Calculated properties

## V3As2 in P4/m
BEEF-vdW results
volume: 15 Å³ per atom
lab value: volume 14.78 Å³/atom (diffraction)

## Ti3NbN in Pm-3m
HSE06 results
density of states within about 0.2 eV of the Fermi level: 0.384 states/eV per atom

## NiCdF6 in R-3
PBEsol+U results
mean electron effective mass: 3.86 electron masses

## LiScSn2O6 in R3
vdW-DF results
formation energy: -2.2 eV per atom

## FePt3Ni8 in P2/m
PBEsol results
density of states within about 0.4 eV of the Fermi level: 1.324 states/eV per atom
spin polarisation near the Fermi level: -45.09 %
largest spin moment on one atom: 2.880 μB

## beta-GaS in P63/mmc
r²SCAN+D3(BJ) results
theoretical smallest direct gap: 2.225 eV
lab value: smallest direct gap 3.1 eV (hexagonal layered)

## B20 RuSi, +1.5% biaxial strain parallel to (111)
PBEsol results
theoretical band gap: 0.2 eV
lab value: unstrained RuSi (P213): band gap 0.26 eV (electrical transport)

## 2H-ScCuO2, under +1.5% shear between [11-20] and [1-100]
CAM-B3LYP results
theoretical smallest direct gap: 7.003 eV
lab value: unstrained ScCuO2 (3-layer polytype, R-3m): optical gap 3.88 eV (powder, UV-vis absorption spectra)

## Zr3O in P6322, at a pressure of 5 GPa
PET-MAD-S 1.6 (machine-learned potential) results
volume: 17 Å³ per atom
lab value: Zr3O (R-3c) at ambient pressure: volume 17.83 Å³/atom (diffraction)

## half-Heusler ZrNiSn in F-43m
PBEsol results
bulk modulus: 135 GPa

## Ti6CrAl5 in P2/m
r2SCAN results
formation energy: -0.3 eV per atom

## PdNi6Au3Sn2 in P-3m1
SevenNet-0 (machine-learned potential) results
lowest optical phonon at the zone centre (negative if imaginary): 32.29 cm⁻¹